Calculations on ordered Sn0.5Si0.5O2 in No. 5 with DFT-LDA yield a mean atomic volume of 17.3 A^3/atom.
Experiment gives Zr3Au (Pm-3n) a volume of 20.64 Å³/atom (diffraction). Calculations on A15 Zr3Au in Pm-3n with EAM (force field) yield a mean atomic volume of 23.0 A^3/atom.
With GGA-PBE, we obtain for AgAl3 in P4/mmm a mean atomic volume of 16.8 A^3/atom.
Calculations on CdZnTe2 in P-4m2 (+1.6% uniaxial strain along [001]) with PBEsol+D3(BJ) yield a mean atomic volume of 29.8 A^3/atom.
With PET-OMAD-S (machine-learned potential), we obtain for Pb3ZrSn2O9 in Pmm2 (+0.5% biaxial strain in the (001) plane) a mean atomic volume of 14.0 A^3/atom.
When unstrained TaN (P-62m) is measured, the volume is 11.34 Å³/atom (diffraction). With GGA-PBE, we obtain for epsilon-tantalum(III) nitride in No. 189 (+1.5% equibiaxial strain in (10-10)) a mean atomic volume of 11.8 A^3/atom.
Calculations on ReSeO6 in No. 191 with DFT-LDA yield a mean atomic volume of 14.0 A^3/atom.
With PET-OMat-S (machine-learned potential), we obtain for Fe4Co3Ni in I4/mmm a mean atomic volume of 11.5 A^3/atom.
Calculations on Al3NAs2 in P3m1 with PET-OMAD-S+D3(BJ) (machine-learned potential) yield a mean atomic volume of 17.8 A^3/atom.
Calculations on LaScIn6 in No. 123 (+1.2% equibiaxial strain in (001)) with GGA-PBEsol yield a mean atomic volume of 24.5 A^3/atom.
With GGA-PBE, we obtain for SbB3N2P2 in No. 6 (under 20 GPa pressure) a mean atomic volume of 9.9 A^3/atom.
Experimentally, unstrained TiO2 (Pbca) has a volume of 10.72 Å³/atom (diffraction). With GGA-PBEsol, we obtain for brookite (titanium(IV) oxide) (+1.2% equibiaxial strain in (001)) a mean atomic volume of 10.8 A^3/atom.
Calculations on TiNbAlC in P-3m1 (-1.5% uniaxial strain along [0001]) with r²SCAN yield a mean atomic volume of 14.1 A^3/atom.
Calculations on CrPdOSe in No. 6 with DFT-LDA yield a mean atomic volume of 13.5 A^3/atom.
With GGA-PBEsol, we obtain for Re3Mn3In2C2 in No. 99 (+1% equibiaxial strain in (110)) (remark: not the ground state) a mean atomic volume of 13.2 A^3/atom.
With GGA-PBEsol, we obtain for Ca2PH in No. 187 (under 6 GPa pressure) a mean atomic volume of 23.0 A^3/atom.
With optB86b-vdW, we obtain for SnGeSe2 in R-3m a mean atomic volume of 24.8 A^3/atom.
With PET-OMat-S (machine-learned potential), we obtain for ordered SrGa1.5Al2.5 in No. 3 (under 4 GPa pressure) a mean atomic volume of 20.6 A^3/atom.
Calculations on Nb4C3N in No. 187 with r²SCAN yield a mean atomic volume of 11.4 A^3/atom.
With MACE-MPA-0 (machine-learned potential), we obtain for Hf2TaC3 in No. 12 (C2/m chemical order, 44% hetero-pairs) a mean atomic volume of 12.0 A^3/atom.
Calculations on Ca2O in No. 166 with PBE+D3 yield a mean atomic volume of 21.5 A^3/atom.
With MACE-MPA-0 (machine-learned potential), we obtain for CoSi (cobalt monosilicide) in No. 216 a mean atomic volume of 16.9 A^3/atom.
With r²SCAN, we obtain for IrNi5Cu2Al8 in No. 65 (-1% equibiaxial strain in (001)) a mean atomic volume of 12.1 A^3/atom.
Calculations on ordered Ba0.5Sr0.5ZrO3 in No. 25 with DFT-LDA yield a mean atomic volume of 14.1 A^3/atom.
With GGA-PBE, we obtain for In2Ga2N3As in Cm a mean atomic volume of 16.6 A^3/atom.
With GGA-PBEsol, we obtain for Fe3Co2Ni7 in No. 25 (+3.6% equibiaxial strain in (001)) a mean atomic volume of 10.9 A^3/atom.
With BLYP+D3, we obtain for KGe3P3 in Pmc21 (-1.2% biaxial strain in the (001) plane) a mean atomic volume of 26.1 A^3/atom.
Calculations on LaLuO3 (lanthanum lutetium oxide) in No. 164 with GGA-PBEsol yield a mean atomic volume of 14.0 A^3/atom.
Calculations on ordered PbS0.25Se0.25Te0.5 in No. 10 with MACE-MPA-0 (machine-learned potential) yield a mean atomic volume of 32.0 A^3/atom.
With CHGNet 0.3.0 (machine-learned potential), we obtain for MnFe in No. 123 a mean atomic volume of 10.5 A^3/atom.
Calculations on LaCo9Zn2 in R-3m with GGA-PBE yield a mean atomic volume of 13.4 A^3/atom.
Calculations on MgFeCr4O8 in Imm2 (+1.5% uniaxial strain along [100]) with SevenNet-0 (machine-learned potential) yield a mean atomic volume of 11.1 A^3/atom.